compound & symmetry & system & functional & remark & result & observed \\
\hline
PbCd3SeTe3 & Pmm2 & - & LDA & - & CBM effective mass 0.24 m_0 & - \\
3R-YCuO2 & - & - & HSE06 & - & calculated band gap 3.91 eV & YCuO2 (phase not stated): optical gap = 3.5 eV \\
Mn2AlSi2 & P-3m1 & - & r2SCAN & not the ground state & ρ 4.660 g/cm³; mean NN distance 2.340 Å; a 4.130 Å; unit-cell edge length c 4.655 Å; average Mn-site bond length (11 nearest neighbors) 2.543 Å & - \\
Cs4Ca2Te3S & Cm & +4.5% shear strain between [001] and [010] & r2SCAN & - & mean NN distance 3.187 Å; shortest center-to-vertex distance in the Te coordination polyhedron 3.029 Å; maximum first-shell Te–neighbour separation r_max 3.086 Å & - \\
TlO & I4/mmm & - & PBEsol & - & average volume per atom 20.2 Å³ per atom & - \\
Li2GeSeTe & P21/m & - & r2SCAN & - & calculated band gap 1.31 eV & - \\
CoB & Pnma & biaxially strained by +0.8% in the (001) plane & PBEsol & - & near-Fermi-level density of states (DOS, window half-width ≈ 0.2 eV) 0.206 states/eV per atom; strain-induced change in total energy 1.630 meV atom⁻¹; avg. in-plane stress (+ = tension) 4.146 GPa & - \\
langasite-type Ca3Ga3Si2TaO14 & - & - & BEEF-vdW & - & average volume per atom 12.9 Å³ per atom & volume = 12.35 Å³/atom (diffraction) \\
RbNaTl2BrCl3 & Pm & - & EV93 & - & mean clamped-ion dielectric constant 2.999; long-wavelength index of refraction (isotropic average) 1.732 & - \\
KTlCu4Nb2S8 & Pm & - & HSE06 & - & calculated band gap 2.58 eV & - \\
Co2FeSn & P4/mmm & - & PET-OMat-S (machine-learned potential) & - & average volume per atom 13.5 Å³ per atom & - \\
Ga3AlPAs3 & P3m1 & - & r2SCANh & - & calculated band gap 1.79 eV & - \\
LiSrCuF6 & P312 & uniaxially strained by +2.25% along [1-100], zero transverse strain & HSE06 & - & maximum site-projected spin moment 1.312 μB; strain-induced change in total energy 1.943 meV atom⁻¹; uniaxial stress (+ tensile, − compressive) 2.038 GPa & - \\
SnSiTe3 & P-31m & - & r2SCAN+rVV10+SOC & - & ΔH_f -0.18 eV per atom & - \\
Sc4Nb4SnGe3 & I4mm & - & PBEsol & - & ΔH_f -0.63 eV per atom & - \\
Ti2W & Cmcm & - & r2SCAN+SOC & - & near-Fermi-level density of states (DOS, window half-width ≈ 0.2 eV) 1.171 states/eV per atom & - \\